First-principles data

When CaMg2 (P6/mmm, No. 191) is calculated with MACE-MPA-0 (machine-learned potential), the V/N is 29.2 Å³/atom. Measurements on CaMg2 (P63/mmc) find a volume of 28.62 Å³/atom (diffraction).